Simulation summary

compound; symmetry; system; method; remark; result; experiment
InGa3PAs3; P1; (010) surface, 8.1 Å film; HSE; -; conduction band minimum below the vacuum level 3.7 eV; -
TaSe2; P-6m2; Mg atom occupying a Ta lattice site (Mg_Ta) (site 3 of 3), 1 in every 16 substituted; rev-vdW-DF2; -; D(E) averaged from about 0.4 eV below to about 0.4 eV above EF 0.626 states/eV per atom; -
SrCd6Zn4; P-6m2; -; MS-B86bl; -; V/N 21 Å³ per atom; -
AgNCO; P21/m; Li atom occupying an Ag lattice site (Li_Ag), 12.5% Li doping; LC-ωPBE; -; "computed max. energy gap near EF 10.08 eV; computed ε(lowest unoccupied) − ε(highest occupied) 10.08 eV"; -
MgZn3Se4; P-43m; neutral Se-site vacancy (V_Se), 32-atom simulation cell; r²SCAN; -; "mean outward NN displacement Δr around the defect -0.255 Å; largest displacement of a host atom 0.679 Å"; -
Ta2VO6; C2/m; neutral vanadium-site vacancy (v_V), 36-atom simulation cell; TPSSh; -; "computed ε(lowest unoccupied) − ε(highest occupied) 1.084 eV; net magnetic moment of the simulation cell (spin only) 7 Bohr magnetons; maximum atom-resolved spin moment 2.642 Bohr magnetons"; -
VIr5 (010); Cmmm; 11.4 Å thick; GGA-PBEsol; -; D(E) averaged from about 0.2 eV below to about 0.2 eV above EF 0.888 states/eV per atom; -
RbLiWO4; I-4; (100) surface, 14.4 Å film; SG4; -; computed band gap 4.5 eV; -
TiB; Pnma; -; HSE12s; -; D(E) averaged from about 0.4 eV below to about 0.4 eV above EF 0.369 states/eV per atom; -
CuInSn (110); F-43m; 8.9 Å thick; PET-OMAD-S (machine-learned potential); -; surface formation energy 0.7 J m-2; -
Ir2Cu2SO5; Cm; -; r²SCAN; doubtful: the cell and its end members may not have kept one structure; enthalpy of mixing ΔH_mix from the C2/m end members IrCuO3 and IrCuS3 45.86 meV atom⁻¹; -
Cs2KInCl6; Fm-3m; (110) surface, 15.4 Å film; PBEsol+D3(BJ); -; conduction band minimum below the vacuum level 3.1 eV; -
Zr4InGeN2 (11-20); P-6m2; 4.9 Å thick; r2SCAN+SOC; -; work function φ 3.3 eV; -
Mg2HfTi3O10; Cm; -; HSE; -; computed band gap 4.6 eV; -
AgCu7 (100); I4/mmm; 9.1 Å thick; vdW-DF3-opt2; -; work function φ 4.7 eV; -
GaAl3B2As6; P3m1; C atom occupying an As lattice site (C_As) (site 6 of 6), 1 in every 18 substituted; HSE; doubtful: it includes the strain energy of another functional's geometry; substitutional energy 1.7 eV; -
Mg2InN; R-3m; -; HSE; -; D(E) averaged from about 0.2 eV below to about 0.2 eV above EF 0.173 states/eV per atom; -
BaNi2Ga2 (100); I4/mmm; 6.2 Å thick; r²SCAN; -; D(E) averaged from about 0.2 eV below to about 0.2 eV above EF 0.670 states/eV per atom; -
ScAl2Si; P4/mmm; Ge atom occupying an Al lattice site (Ge_Al), 1 in every 16 substituted; r²SCAN; -; D(E) averaged from about 0.4 eV below to about 0.4 eV above EF 0.369 states/eV per atom; -
FrNa2SbS4; I-42m; neutral Sb-site vacancy (V_Sb), 32-atom simulation cell; r²SCAN; -; "net magnetic moment of the simulation cell (spin only) 1 Bohr magnetons; maximum atom-resolved spin moment 0.138 Bohr magnetons"; -
TaVSi2As2; P4mm; -; LAK; -; D(E) averaged from about 0.4 eV below to about 0.4 eV above EF 0.237 states/eV per atom; -
Co4ZrNbGe4; Cmmm; -; r²SCAN; -; mean bond length at the Nb site for 16-fold coordination 3.015 Å; -
CoPt4Pd; P4/mmm; -; EAM (force field); -; V/N 14 Å³ per atom; -
Nb3S4; P63/m; vanadium atom occupying a Nb lattice site, 1 in every 12 substituted; r2SCAN+SOC; doubtful: it includes the strain energy of another functional's geometry; substitutional energy 0.5 eV; -
CsIO3 (100); Pmn21; 13.1 Å thick; HSE12s; -; computed band gap 4.9 eV; bulk CsIO3 (R3m): band gap = 4.2 eV (powder)
BaCoS2O8; C2/m; -; HSE; -; "reflectivity at 589 nm 5.058 %; 589 nm refractive index 1.580; optical extinction coefficient at a wavelength of 589 nm 0.000; 193 nm refractive index 1.711; optical extinction coefficient at a wavelength of 193 nm 0.014"; -
GaSb (100); I-4m2; 13.6 Å thick; LDA; -; work function φ 4.6 eV; GaSb (F-43m): work function = 4 eV (single crystal, (100) face, p-type)
MoN; P63/mmc; Zn substituting for Mo (site 1 of 2), 1 in 16; MACE-MPA-0 (machine-learned potential); -; substitutional energy 1.4 eV; -
CaIrO3; P6322; -; r2SCAN+rVV10; -; D(E) averaged from about 0.4 eV below to about 0.4 eV above EF 0.450 states/eV per atom; -
Ti4IrCo (101); P4/mmm; 11.5 Å thick; r²SCAN; -; surface formation energy 2.5 J m-2; -
ZnBr2; -; neutral Zn-on-Br antisite (Zn_Br) in a sheet, 36-atom simulation cell; GGA-PBEsol; -; "net magnetic moment of the simulation cell (spin only) 1 Bohr magnetons; maximum atom-resolved spin moment 0.116 Bohr magnetons"; -
BaAgP (11-20); P63/mmc; 4.4 Å thick; HSE; -; "average nearest-neighbor distance ⟨dNN⟩ 2.710 Å; slab thickness between the outermost nuclei 2.221 Å; minimum atomic pair distance r_min 2.437 Å"; -